DFT results

With rev-vdW-DF2, we obtain for RhSb3Se3S5 (Cm) a formation energy of -0.30 eV/atom.

With EAM (force field), we obtain for trigonal Al3Cu10Ni (P3m1, #156) a lowest optical phonon at the zone centre (negative if imaginary) of 17.01 cm⁻¹.

With r2SCAN meta-GGA, we obtain for hexagonal CuFeLa2Ge2 (P-6m2, #187) a net magnetic moment of 0.47 μB/atom.

Calculations on tetragonal Zn3CdSe4 (I-42m, #121) with DFT (PBEsol) yield an elastic constant C33 of 81.02 GPa, an elastic constant C44 of 34.04 GPa, a Poisson's ratio (Hill average) of 0.325, a longitudinal speed of sound in a polycrystal of 4.160 km/s, a transverse speed of sound in a polycrystal of 2.117 km/s and an elastic Debye temperature of 245.7 K.

With DFT-LDA, we obtain for NaAgS (Cmme) (remark: doubtful: it includes the strain energy of another functional's geometry) a formation energy of -0.61 eV/atom.

Calculations on tetragonal CuCoTi (I4mm, #107) (+2.4% biaxial (001) strain at constant perpendicular cell length) with PBEsol+DMFT yield a largest lasting moment of a d shell in the paramagnet of 0.432 μB, a largest instantaneous moment of a d shell of 1.621 μB and a mass enhancement of the quasiparticles of 1.568.

With M11, we obtain for trigonal ScGe2SbTe5 (P3m1, #156) (under biaxial strain of -1% in the (0001) plane) a calculated band gap of 3.80 eV.

With DFT (PBEsol), we obtain for orthorhombic NiCo (Pmma, #51) (at a pressure of 10 GPa) a net magnetic moment of 1.16 μB/atom. As measured, NiCo (alloy, Fm-3m) at ambient pressure has a saturation moment per atom of 1.235 μB (magnetic induction).